With DFT-PBE, we obtain for B3N2P (space group Imm2) a volume of 7.8 Å³ per atom. Calculations on olivine-type LiCdPO<sub>4</sub> (-2.25% uniaxial strain along [100]) with DFT-PBEsol yield a mean electron mass of 0.44 electron masses. Calculations on SnGe2SiO8 (space group Imm2) (at 12 GPa) with HSE06@PBE yield a calculated smallest direct gap of 4.309 eV. With DFT (LDA), we obtain for Ag<sub>2</sub>SnWO<sub>6</sub> (silver tin tungsten oxide) (space group R-3) (remark: doubtful: it includes the strain energy of another functional's geometry) an energy of formation of -1.56 eV per atom. Calculations on NbRu<sub>3</sub>O<sub>8</sub> (niobium ruthenium oxide) (space group Cmmm) (-4.5% uniaxial strain along [100]) with DFT-PBE yield a volume of 10.8 Å³ per atom. Calculations on the Ni-Ag-Al compound NiAg<sub>2</sub>Al<sub>3</sub> (space group P4/mmm) (+1.5% biaxial strain in the (001) plane, other dimensions held) with revTPSS yield a density of states within about 0.2 eV of the Fermi level of 0.296 states/eV per atom. Calculations on ω-Ta (space group P6/mmm) with LDA (VWN) (remark: doubtful: the average over energy may be far from the value at the Fermi level itself, and can even change the other way) yield a density of states within about 0.2 eV of the Fermi level of 1.036 states/eV per atom. With DFT-PBEsol, we obtain for SnSb<sub>2</sub>Te<sub>4</sub> (space group I-4m2) a volume of 32.6 Å³ per atom. When SnSb2Te4 (R-3m) is measured, the volume is 31.94 Å³/atom (diffraction). Calculations on a 2D sheet of SnTiS<sub>2</sub>Se<sub>2</sub> with SevenNet-0 (machine-learned potential) yield an energy of formation of -0.81 eV per atom. Calculations on wurtzite BeSe (space group P6<sub>3</sub>mc) (+1.5% biaxial strain in the (0001) plane) with DFT-PBEsol yield a static permittivity of 7.8. With PET-OMat-S (machine-learned potential), we obtain for CuAu-type CuInSe<sub>2</sub> (+3% uniaxial strain along [001]) (remark: without LO-TO splitting) a top optical phonon of 199 cm⁻¹. Experimentally, unstrained CuInSe2 (I-42d) has a highest zone-centre phonon of 212 cm⁻¹ (unpolarised far-infrared reflectivity). With HSE06@PBE, we obtain for GaAlO3 (space group R3c) a calculated smallest direct gap of 5.434 eV. Measurements on GaAlO3 (alloy, R-3c) find a band gap of 6.45 eV (film, XPS energy-loss onset). With SevenNet-l3i5 (machine-learned potential), we obtain for Mo<sub>2</sub>HfCN<sub>2</sub> (space group I4/mmm) (remark: without LO-TO splitting) a top optical phonon of 862 cm⁻¹. Calculations on a 2D sheet of W<sub>2</sub>SSe<sub>3</sub> (+2% uniaxial strain in its plane, at right angles to a shortest lattice vector) with DFT-r2SCAN (remark: doubtful) yield an electron affinity of 3.74 eV. Calculations on gray antimony (Sb) (-1% biaxial strain in the (0001) plane) with DFT-PBE yield a volume of 31.5 Å³ per atom. Experiment gives unstrained Sb (R-3m) a volume of 29.99 Å³/atom (78 K, diffraction). Calculations on LaYO<sub>3</sub> (lanthanum yttrium oxide) (space group P3m1) (-1.2% biaxial strain in the (0001) plane) with DFT-PBEsol (remark: doubtful) yield a shortest distance from Y to its first shell of neighbours of 2.204 Å and a longest distance from Y to its first shell of neighbours of 2.215 Å.